Simulation summary

| Crystal | Space group | Functional | Remark | Volume [Å³/atom] | measured |
|---|---|---|---|---|---|
| ordered ZnS$_{0.6}$Se$_{0.4}$ | R3m, #160 | PET-OMat-S (machine-learned potential) | - | 21.5 | - |
| D019 Ti$_{3}$Sn | P6$_{3}$/mmc, #194 | PET-MAD-S 1.6 (machine-learned potential) | - | 18.0 | - |
| ilmenite-type NaNbO3 | R-3 | DFT (PBEsol) | - | 12.8 | volume = 12.83 Å³/atom (diffraction) |
| ordered CsSn$_{2}$Cl$_{2.5}$Br$_{2.5}$ | Cm, #8 | PET-OMat-S (machine-learned potential) | - | 36.4 | - |
| ordered Na$_{0.5}$Li$_{0.5}$Ta$_{0.5}$Nb$_{0.5}$O$_{3}$ | R3, #146 | DFT (PBE) | - | 12.5 | - |
| GdCo$_{2}$Ni$_{3}$ | Cmmm, #65 | DFT (PBEsol) | not the ground state | 13.2 | - |
| ordered SbSn$_{0.75}$Ge$_{1.25}$ | P2, #3 | PET-OMAD-S (machine-learned potential) | - | 23.7 | - |
| In$_{4}$Ga$_{3}$BAl$_{2}$Sb$_{10}$ | C2, #5 | DFT (PBEsol) | - | 29.7 | - |
| CoFe | R$\bar{3}$m, #166 | DFT (PBEsol) | - | 10.9 | CoFe (Pm-3m): volume = 11.66 Å³/atom (diffraction) |
| ZrGe$_{2}$SiO$_{8}$ | P2/m, #10 | SevenNet-l3i5 (machine-learned potential) | - | 10.1 | - |
| Y$_{3}$LuO$_{6}$ | Cm, #8 | DFT (PBE) | - | 13.5 | - |
| PdSeS | Pca2$_{1}$, #29 | DFT (PBEsol) | - | 20.1 | - |
| ordered CsPbI$_{1.5}$Cl$_{0.5}$Br | Fmmm, #69 | DFT (PBEsol) | - | 43.6 | - |
| ordered ScIn$_{0.5}$Ga$_{0.5}$O$_{3}$ | R3, #146 | DFT (PBEsol) | - | 11.5 | - |
| ordered Si$_{0.5}$Sn$_{0.5}$ | Cm, #8 | PET-MAD-S 1.6 (machine-learned potential) | - | 26.9 | - |
| ordered Mo$_{0.5}$W$_{0.5}$O$_{3}$ | P4mm, #99 | SevenNet-0 (machine-learned potential) | - | 14.5 | - |
| cubic BaNbO$_{3}$ | - | SevenNet-l3i5 (machine-learned potential) | - | 14.3 | volume = 13.18 Å³/atom (diffraction) |
| FeCu | P4/mmm, #123 | DFT (PBE) | - | 12.1 | - |
| CsCl-type CsBr | Pm$\bar{3}$m, #221 | SevenNet-0 (machine-learned potential) | - | 42.5 | - |
| ordered Mg$_{0.5}$Zn$_{0.5}$O | Cmmm, #65 | DFT (PBE) | - | 12.8 | - |
| Zn$_{3}$Al$_{2}$Si$_{3}$N$_{8}$ | Pm, #6 | DFT-LDA | - | 10.1 | - |
| SnSi3 | P3m1 | DFT (PBE) | - | 24.0 | - |
| La$_{2}$AuCuSe$_{4}$ | Pma2, #28 | SevenNet-0 (machine-learned potential) | - | 25.3 | - |
| melonite (NiTe$_{2}$) | - | DFT (PBEsol) | - | 21.8 | volume = 22.94 Å³/atom (diffraction) |
| ordered Sn$_{0.25}$Si$_{0.75}$S$_{0.25}$Se$_{1.75}$ | P1, #1 | DFT (PBE) | - | 28.7 | - |
| ordered NbAs$_{1.5}$P$_{0.5}$ | Cm, #8 | DFT (PBEsol) | - | 17.2 | - |
| L10 NiPt | - | MEAM (force field) | - | 13.0 | - |
| HfTiSi2O8 | Imm2 | DFT (PBEsol) | - | 9.6 | - |
| ordered FeTe$_{1.5}$Se$_{0.5}$ | Pm, #6 | DFT-LDA | - | 19.3 | - |
| Ti$_{2}$NiPtSi$_{2}$ | P$\bar{4}$m2, #115 | DFT (PBE) | - | 15.8 | - |
| Zr$_{2}$TiSe$_{6}$ | C2/m, #12 | rev-vdW-DF2 | - | 23.9 | - |
| ZnSnO3 | C2/m | MACE-MPA-0+D3(BJ) (machine-learned potential) | - | 12.5 | - |